First-principles data

NaCrO2 [C2/m]
functional: DFT (PBE)
largest spin moment on one atom: 2.988 μB

CrSBr [Pmmn], uniaxially strained by -0.8% along [001]
functional: DFT-LDA
largest spin moment on one atom: 2.670 μB
energy relative to the unstrained cell: 0.095 meV/atom
uniaxial stress, positive in tension: -0.190 GPa
experimental value: unstrained CrSBr (orthorhombic FeOCl-type, Pmmn): ordered moment = 3.09 μB (for Cr, 1.8 K, neutron powder diffraction)

KLaCrO3 [C2]
functional: r2SCAN meta-GGA
largest spin moment on one atom: 2.638 μB

cubic double perovskite Sr2NiMoO6
functional: HSEsol
largest spin moment on one atom: 1.703 μB
experimental value: Sr2NiMoO6 (I4/m): ordered moment = 1.92 μB (for Ni, 2 K, neutron powder diffraction)

CsSi3VO9 [P-6c2]
functional: PBE+U
largest spin moment on one atom: 0.000 μB

CdFeZnF6 [Cc]
functional: r2SCAN meta-GGA
largest spin moment on one atom: 3.710 μB

EuPd2Ge2 [P4/nmm]
functional: PW91
largest spin moment on one atom: 6.668 μB

CsFeS2 [Immm], uniaxially strained by +1.5% along [010]
functional: r²SCAN+rVV10
largest spin moment on one atom: 3.271 μB

Fe3Co3Si2 [R3m], under biaxial strain of -4.5% in the (0001) plane
functional: DFT-LDA
largest spin moment on one atom: 2.779 μB

Pb2MnSb6O18 [R3m]
functional: r2SCAN meta-GGA
largest spin moment on one atom: 4.640 μB

MnNi3B2C2 [P-6m2]
functional: DFT-LDA
remark: doubtful
largest spin moment on one atom: 0.288 μB

MnPt3O8 [C2/m], -1.5% biaxial strain in the (001) plane
functional: DFT (PBE)
largest spin moment on one atom: 2.646 μB
energy relative to the unstrained cell: 4.063 meV/atom
mean in-plane stress, positive in tension: -3.941 GPa

BaMnO2 [R-3m]
functional: r²SCAN+rVV10
largest spin moment on one atom: 4.531 μB

CuOsCa2O6 [Fm-3m]
functional: DFT (PBE)
remark: doubtful
largest spin moment on one atom: 1.182 μB

Na3Mn2SbO6 [C2/m]
functional: PBE+U
largest spin moment on one atom: 4.600 μB

KFeSe2O8 [P321]
functional: r2SCAN meta-GGA
largest spin moment on one atom: 4.170 μB

Rb3Mn2FeF9 [P63/mmc]
functional: r2SCAN meta-GGA
largest spin moment on one atom: 4.590 μB

Cu2NiF6 [P4_2/mnm]
functional: PBE+U
largest spin moment on one atom: 1.830 μB

CdI2-type CoBr2
functional: LDA (VWN)
largest spin moment on one atom: 2.423 μB
experimental value: ordered moment = 2.8 μB (for Co, by neutron diffraction)

Mn2OSe [R-3m]
functional: r2SCAN meta-GGA
largest spin moment on one atom: 4.241 μB

Ba2SrNiP3 [Cmce]
functional: DFT (PBE)
largest spin moment on one atom: 0.000 μB

MnZnSe2 [P3m1], under biaxial strain of -1.6% in the (11-20) plane
functional: DFT (PBEsol)
largest spin moment on one atom: 4.172 μB
energy relative to the unstrained cell: 3.420 meV/atom
mean in-plane stress, positive in tension: -1.320 GPa

Sr2TiMnO6 [P4/mmm], pressurized to 12 GPa
functional: r2SCAN meta-GGA
remark: not the ground state
largest spin moment on one atom: 2.478 μB

Hf3VO8 [C2/m], uniaxially strained by +2% along [010]
functional: DFT (PBEsol)
largest spin moment on one atom: 0.802 μB
energy relative to the unstrained cell: 4.376 meV/atom
uniaxial stress, positive in tension: 6.064 GPa

monoclinic CuF2 [P2_1/c], under uniaxial strain of -4.5% in the [001] direction, other dimensions fixed
functional: r2SCAN meta-GGA
remark: not the ground state
largest spin moment on one atom: 0.787 μB
experimental value: unstrained CuF2 (monoclinic distorted rutile, P21/c): ordered moment = 0.75 μB (for Cu, neutron powder diffraction)

Ag2CoSnO4 [Pc]
functional: r2SCAN meta-GGA
largest spin moment on one atom: 2.650 μB

CrBr2 [C2/m], pressurized to 3 GPa
functional: LDA (VWN)
remark: not the ground state
largest spin moment on one atom: 3.525 μB

Cs2TlFeF6 [Fm-3m]
functional: DFT (PBE)
largest spin moment on one atom: 4.139 μB

Ca2GdPt3As3 [I41md]
functional: PBE+U
largest spin moment on one atom: 6.900 μB

AuInCr4Se8 [F-43m]
functional: DFT (PBEsol)
largest spin moment on one atom: 2.759 μB

Pb2FeTeO6 [Fm-3m]
functional: DFT (PBEsol)
largest spin moment on one atom: 3.661 μB

VO [R-3m]
functional: PBEsol+U
largest spin moment on one atom: 2.531 μB